r2SCAN gives BaBiO3 (space group Pm-3m) (at 4 GPa) a cell volume per atom of 16.2 A^3/atom. Measurements on BaBiO3 (C2/m) at ambient pressure find a volume of 16.42 Å³/atom (diffraction).

PBEsol+D3(BJ) gives tetragonal Cu4U2Sb5 (space group I4/mmm) a cell volume per atom of 19.3 A^3/atom.

LDA gives cubic Al2Ni (space group Fm-3m) (at the lattice parameters of NiSi2) a net spin moment of 0.00 μB per atom.

PET-OMat-S (machine-learned potential) gives orthorhombic Co5Mn3 (space group Pmm2) (+3% (001) biaxial strain) a strain energy E_s of 12.61 meV/atom and a ⟨σ_∥⟩ (tension positive) of 6.744 GPa.